{"formula": "sodium metaborate (NaBO2)", "sg": "No. 36", "xc": "HSE06+BSE", "lowest direct exciton binding energy [eV]": 1.364, "first bright exciton energy E_X [eV]": 4.547, "n_BSE(589 nm)": 1.581, "experimental value": "NaBO2 (R-3c): refractive index = 1.461 (at 589 nm, least principal value)"}
{"formula": "Ga5N3As2", "sg": "No. 160", "case": "using the Ga5N3P2 cell parameters", "xc": "AM05", "computed bandgap energy [eV]": 0.00}
{"formula": "RbBC", "sg": "No. 194", "xc": "HSE06", "remark": "doubtful: it includes the strain energy of another functional's geometry", "ΔH_f [eV atom⁻¹]": 0.48}
{"formula": "γ′-trinickel aluminide", "sg": "No. 221", "case": "+3.6% equibiaxial strain in (110), other strain components zero", "xc": "HSE06", "computed bandgap energy [eV]": 0.00, "experimental value": "unstrained Ni3Al (Cu3Au type, Pm-3m): band gap = 0 eV (a metal, no gap)"}
{"formula": "SnZrF6", "sg": "No. 148", "xc": "PBEsol", "remark": "without LO-TO splitting", "ω_max(Γ) [cm-1]": 599}
{"formula": "Ta5NbSi4", "sg": "P4/m", "xc": "PBEsol", "bulk modulus B [GPa]": 220}
{"formula": "TaRu4Al3", "sg": "No. 123", "xc": "PET-OMat-S (machine-learned potential)", "Voigt–Reuss–Hill shear modulus [GPa]": 107.8, "Young's modulus (Voigt–Reuss–Hill average) [GPa]": 277.2, "elastic stiffness coefficient c11 [GPa]": 358.3, "elastic stiffness coefficient c12 [GPa]": 138.7, "elastic stiffness coefficient c13 [GPa]": 146.4, "elastic stiffness coefficient c33 [GPa]": 366.7}
{"formula": "1T-niobium diselenide", "xc": "HSE06+D3(BJ)", "volume per atom [Å3/atom]": 19.9, "experimental value": "NbSe2 (P-6m2): volume = 22.24 Å³/atom (diffraction)"}
{"formula": "Pd5AlGe", "sg": "P4/mmm", "case": "on the lattice of Pd5SnGe", "xc": "r2SCAN", "bulk resistivity at room temperature [μΩ cm]": 13.8}
{"formula": "ordered Na2AuP0.5Sb0.5", "sg": "No. 38", "xc": "PBEsol", "Θ_D (elastic) [K]": 194.6}
{"formula": "Si5C3Ge2", "sg": "No. 119", "case": "biaxial ε_∥ = -0.8%, (001) plane", "xc": "PBEsol", "remark": "without LO-TO splitting", "ω_max(Γ) [cm-1]": 729}
{"formula": "In2Ge2S7", "sg": "C2/m", "xc": "vdW-DF-cx", "ΔH_f [eV atom⁻¹]": -0.33}